DFT results

formula, space group, system, method, remark, result, lab value
A15 CoV3, -, +2% biaxial strain in the (110) plane, r2SCAN+rVV10, -, mean density of states in a window of roughly ±0.2 eV centred on EF 0.672 states/eV per atom; energy difference ΔE with respect to the unstrained lattice 12.08 meV/atom; mean in-plane normal stress in the tension-positive convention 7.749 GPa, -
cadmium metaniobate, C2/m, "-3.6% biaxial strain in the (001) plane, other dimensions held", hybrid DFT (HSE06), -, theoretical band-gap energy 4.7 eV, -
C2N2O6S2, C2/c, -, HSE06+D3(BJ), -, theoretical band-gap energy 5.4 eV, -
C14H10N4S4, P-1, at 1 GPa, HSE06+D3(BJ), -, mean density of states in a window of roughly ±0.4 eV centred on EF 0.106 states/eV per atom, -
tungsten diarsenide, C2/m, +1.2% biaxial strain in the (100) plane, DFT (LDA), -, mean density of states in a window of roughly ±0.2 eV centred on EF 0.370 states/eV per atom; energy difference ΔE with respect to the unstrained lattice 4.125 meV/atom; mean in-plane normal stress in the tension-positive convention 3.420 GPa, -
BaCa4Se2Te3, Cm, +1.2% biaxial strain in the (010) plane, DFT (PBEsol), -, "theoretical direct gap Eg,dir 1.829 eV", -
FeLa2Te, R-3m, -, hybrid DFT (HSE06), -, elastic stiffness coefficient c13 35.56 GPa; elastic stiffness coefficient c33 72.42 GPa; elastic stiffness coefficient c44 31.44 GPa; max. atomic spin moment ms 2.611 μB; VRH Poisson's ratio 0.307; longitudinal wave speed cL in a polycrystal 3.443 km s⁻¹, -
Cd3NiPdPtZr3, P-62m, -, MACE-MPA-0 (machine-learned potential), -, elastic stiffness coefficient c44 49.23 GPa; VRH Poisson's ratio 0.381; longitudinal wave speed cL in a polycrystal 4.069 km s⁻¹; aggregate shear-wave velocity VS 1.782 km s⁻¹; Debye temperature from elastic wave velocities 224.4 K, -
Co2Cu13, C2/m, -, hybrid DFT (HSE06), -, magnetic moment 0.3 μ_B/atom, -
Ga2SeS, R3m, -, DFT (LDA), without LO-TO splitting, highest phonon wavenumber at q = 0 (without LO–TO splitting) 347 cm^-1, "GaSe0.5S0.5 (alloy, layered hexagonal, P63/mmc): highest zone-centre phonon 340 cm⁻¹ (Raman spectroscopy)"
Ge2Pd2Y, I4/mmm, -, LAK, -, E_form -0.7 eV per atom, -
Co2MoPtSi5, Cm, -, DFT (PBEsol), -, mean density of states in a window of roughly ±0.2 eV centred on EF 0.161 states/eV per atom, -
GeInSrZn2, I4mm, -, PET-OMAD-S (machine-learned potential), -, E_form -0.3 eV per atom, -
monochlorogermane, Cmc2_1, "+2% biaxial strain in the (001) plane, other dimensions held", DFT (LDA), doubtful, orientationally averaged effective hole mass (harmonic average) 1.616 m0, -
Fe2MnNi2Pt, P4mm, -, PBEsol+DMFT, -, largest local d moment surviving at long times in the paramagnet 3.369 μB; largest instantaneous d-shell magnetic moment 3.566 μB, -
HfSi4Ti3, Pmmm, -, vdW-DF-cx, -, mean density of states in a window of roughly ±0.2 eV centred on EF 0.566 states/eV per atom, -
niobium(IV) sulfide, R3m, -, vdW-DF-cx, doubtful: it includes the strain energy of another functional's geometry, E_form -1.3 eV per atom, NbS2 (phase not stated): formation enthalpy -356 kJ/mol (298.15 K)
Ag4S2SiSnTe4, Cm, "+3.6% uniaxial strain along [010], other dimensions held", SevenNet-l3i5 (machine-learned potential), doubtful: it relaxed to a cell whose proportions differ from the given one's by over 8%, energy difference ΔE with respect to the unstrained lattice 4.617 meV/atom; stress along the uniaxial loading direction (positive for tension) 1.418 GPa, -
CoGe2Hf2NiSi2, P1, P1 order with 50% unlike pairs, DFT (PBEsol), -, mean density of states in a window of roughly ±0.4 eV centred on EF 0.382 states/eV per atom; total energy with respect to the Pm configuration with 75% unlike-atom pairs 1.160 meV/atom, -
CoH5La, Immm, at 8 GPa, TASK, -, theoretical band-gap energy 0.0 eV, -
RbSbTe2, R3m, -, PET-OMat-S (machine-learned potential), -, V/N 39 Å³/atom, -
CoMoTiW, Imm2, +0.5% uniaxial strain along [010], PET-OMat-S (machine-learned potential), -, V/N 15 Å³/atom, -
GeTiO3, P4mm, -, DFT (r2SCAN), -, strong-absorption onset (α = 10 μm⁻¹) 3.146 eV; reflectance R at λ = 589 nm 19.53 %; refractive index at 589 nm 2.584; extinction coefficient κ (λ = 589 nm) 0.000; refractive index at 193 nm 2.715; extinction coefficient κ (λ = 193 nm) 1.432, -
C2SSbZr4, P-6m2, -, vdW-DF, -, mean density of states in a window of roughly ±0.2 eV centred on EF 0.396 states/eV per atom, -
Al6AsNP4, P3m1, at 4 GPa, M06-SX, -, theoretical band-gap energy 1.2 eV, -
AsB2In2N3, Imm2, -, hybrid DFT (HSE06), -, theoretical band-gap energy 0.7 eV, -
CaO8Pd4, R-3m, +1.5% biaxial strain in the (0001) plane, DFT (LDA), -, energy difference ΔE with respect to the unstrained lattice 4.520 meV/atom; mean in-plane normal stress in the tension-positive convention 3.364 GPa, -
Hg3S2Se, P-4m2, P-4m2 order with 22% unlike pairs, PBEsol+D3, doubtful: it includes the strain energy of another functional's geometry, E_form -0.3 eV per atom, -
columbium, Fd-3m, -, DFT (LDA), -, aggregate shear-wave velocity VS 2.362 km s⁻¹; Debye temperature from elastic wave velocities 304.4 K, "Nb (Im-3m): transverse speed of sound 2.09 km/s; Nb (bcc, Im-3m): Debye temperature 275 K (calorimetric, approximate)"
AgAu2FrK2Sb2, C2/m, -, DFT (PBEsol), -, average electron effective mass 0.18 m0, -
Al3Co2Fe7, Cm, -, EAM (force field), -, bulk modulus B 142 GPa, -
O3Y4, I4/mmm, -, MACE-MPA-0 (machine-learned potential), -, modulus of rigidity (Hill average) 54.99 GPa; Young's modulus (Voigt–Reuss–Hill average) 142.2 GPa; elastic stiffness coefficient c11 184.4 GPa; elastic stiffness coefficient c12 83.73 GPa; elastic stiffness coefficient c13 85.19 GPa; elastic stiffness coefficient c33 155.4 GPa, -